DFT results

In the lab, FeF2 (P42/mnm) shows an ordered moment of 4.05 μB (rutile, powder, for Fe, neutron diffraction). Within HSE06+D3, rutile-type FeF2 (remark: D3 may have made this false) is found to have a spin moment at the Fe site of 3.44 Bohr magnetons. Experimentally, TaB2 (P6/mmm) has c = 3.227 Å (hexagonal). Within PBEsol, AlB2-type TaB2 is found to have a c of 3.284 Å. Measurements on GaS (P63/mmc) find a bulk modulus of 37 GPa. hexagonal GaS was studied in PBE+D3, Reuss's bound, as under hydrostatic pressure, where its compression modulus equals 29 GPa. When LaAu (Pnma) is measured, a = 7.605 Å (single crystal, 295 K, single-crystal X-ray diffraction, on the paper's own axes). Within revPBE, LaAu (Pnma, orthorhombic) is found to have a unit-cell parameter a of 7.701 Å, a cell parameter along the b axis of 4.942 Å and a c of 6.008 Å. Experiment gives CaTe (Fm-3m) a = 6.34 Å (rock-salt, 298 K). Within r2SCAN+D4, rock-salt CaTe (Fm-3m) is found to have a unit-cell parameter a of 6.354 Å. Experimentally, Cr2O3 (R-3c) has a band gap of 3.5 eV (eskolaite). Within PBE0, Cr2O3 (R-3c, rhombohedral) (r2SCAN+U relaxed structure) is found to have a calculated E_gap of 5.32 eV. Experiment gives MgBr2 (P-3m1) a cohesive energy of 3.12 eV per atom (heats of formation). Within r²SCAN, MgBr2 (P-3m1, trigonal) is found to have a cohesive energy of 3.17 eV per atom. NaCl-type TmTe (4f in valence) was studied in PBE+U, where its net magnetic moment μ equals 0.50 μB/atom. When Ir (Fm-3m) is measured, the shear modulus is 209.9 GPa, the Young's modulus is 527 GPa (dynamic), the Poisson's ratio is 0.26 (fcc, 298 K, annealed), the C11 is 580 GPa (fcc, 298 K) and the C12 is 242 GPa (single crystal, 300 K). fcc Ir was studied in r²SCAN, where its isotropic shear modulus equals 239 GPa, its tensile modulus (isotropic) equals 593 GPa, its isotropic Poisson's ratio equals 0.240, its C11 equals 635 GPa, its C12 equals 252 GPa and its C13 equals 252 GPa. In the lab, CoSi2 (Fm-3m) shows a formation enthalpy of -103 kJ/mol. fluorite-type CoSi2 (Fm-3m) was studied in BLYP, where its formation energy per atom equals -0.22 eV per atom. Within revTPSS, Rb4Ge(P2S6)2 (C2/c, monoclinic) is found to have a calculated minimum vertical gap between the valence and conduction bands of 2.45 eV. Within LAK, KAsSe2 (Cc, monoclinic) is found to have a unit-cell parameter a of 7.850 Å, a cell parameter along the b axis of 10.737 Å, a c of 12.923 Å and a unit-cell angle β of 108.77 deg. Within LDA, monoclinic Bi3FeMo2O12 is found to have a formation energy per atom of -1.86 eV per atom. Within rVV10, K2SiO3 (P21/c, monoclinic) is found to have a unit-cell parameter a of 6.278 Å, a cell parameter along the b axis of 12.772 Å, a c of 15.798 Å and a unit-cell angle β of 107.46 deg. GdPd3 (Pm-3m, cubic) was studied in PBEsol, where its spin moment at the Gd site equals 6.93 Bohr magnetons. As measured, CsB3O5 (P212121) has an optical gap of 7.42 eV (absorption edge). CsB3O5 (P212121, orthorhombic) was studied in BEEF-vdW, where its calculated E_gap equals 5.32 eV. As measured, CuSbS2 (Pnma) has a volume of 20.70 Å³/atom (diffraction). chalcostibite CuSbS2 was studied in MS2, where its average volume per atom equals 20.4 Å3/atom. As measured, LiSrBO3 (P21/c) has a volume of 11.64 Å³/atom (diffraction). Within r2SCAN0, LiSrBO3 (P21/c, monoclinic) is found to have an average volume per atom of 11.6 Å3/atom. Measurements on BiOCl (P4/nmm) find a band gap of 3.46 eV (at an unstated temperature). Within B3LYP, tetragonal BiOCl (P4/nmm, tetragonal) (remark: it relaxed far from the starting structure) is found to have a calculated E_gap of 4.09 eV. Experimentally, AgGaS2 (I-42d) has a shear modulus of 19 GPa, a Young's modulus of 52 GPa, a Poisson's ratio of 0.37, a C11 of 87.9 GPa (chalcopyrite, Brillouin scattering), a C12 of 58.4 GPa (tetragonal, single crystal, 298 K) and a C13 of 59.6 GPa (average of published measurements). Within OFR2, chalcopyrite AgGaS2 (I-42d) is found to have an isotropic shear modulus of 18.8 GPa, a tensile modulus (isotropic) of 51.8 GPa, an isotropic Poisson's ratio of 0.381, a C11 of 95.4 GPa, a C12 of 67.6 GPa and a C13 of 63.2 GPa. Within HSE06, corrected for spin-orbit coupling, mixed-valence perovskite CsAuCl3 is found to have a formation energy per atom of -1.14 eV per atom. Within r²SCAN, GdFeO3 perovskite is found to have a C66 of 115 GPa. Experimentally, TmCd (Pm-3m) has a volume of 24.21 Å³/atom (diffraction). B2 TmCd was studied in LDA, where its average volume per atom equals 22.9 Å3/atom. RbPb2Br5 (I4/mcm) was studied in BLYP, where its formation energy per atom equals -1.20 eV per atom.